DFT results

Formula  Symmetry  Case  Functional  Remark  Mean atomic volume [Å3/atom]  measured
Pt5PbP  P4/mmm  -2.4% biaxial strain in the (110) plane  SG4  -  15.7  -
hexagonal Hf4Al3  #191  +4.5% isotropic strain within the (0001) plane  LAK  -  20.9  -
trigonal Zr2PtS6  #164  -  HSE06+D3(BJ)  -  19.9  -
monoclinic Mg2Ru3O8  #12  -  HSE06 hybrid DFT  doubtful  10.8  -
orthorhombic PbCd3Se3Te  #25  -  GGA-PBEsol  -  32.2  -
tetragonal PZT 50/50  #99  -  MACE-MPA-0 (machine-learned potential)  -  14.3  -
CaSnO3  R-3  -  rigid-ion Morse (force field)  -  13.4  volume = 13.29 Å³/atom (diffraction)
KAlSe2  I4/mcm  +2.4% biaxial strain in the (001) plane  r2SCAN meta-GGA  -  27.3  -
tetragonal Ba2Y2Sn2O  #139  -  r2SCAN meta-GGA  -  30.5  -
Ni2In-type strontium hydride  -  -  WC  -  13.2  SrH2 (Pnma): volume = 14.93 Å³/atom (293 K, diffraction)
Zr2GeC MAX phase  -  -  r2SCAN+SOC  -  16.6  -
monoclinic GaInAl2N4  #12  +0.75% [001] uniaxial strain  r2SCAN meta-GGA  -  9.7  -
orthorhombic Y3Li4Ge4  #71  -  r2SCAN meta-GGA  -  18.7  -
Si7C6Ge  R3m  at 3 GPa  r2SCAN+rVV10  -  11.5  -
Ge3Sn3S4Se2  C2/m  -  GGA-PBEsol  -  22.1  -
C12H36Cl12O6S6Tc3  P-1  -  r2SCAN+rVV10  -  13.2  -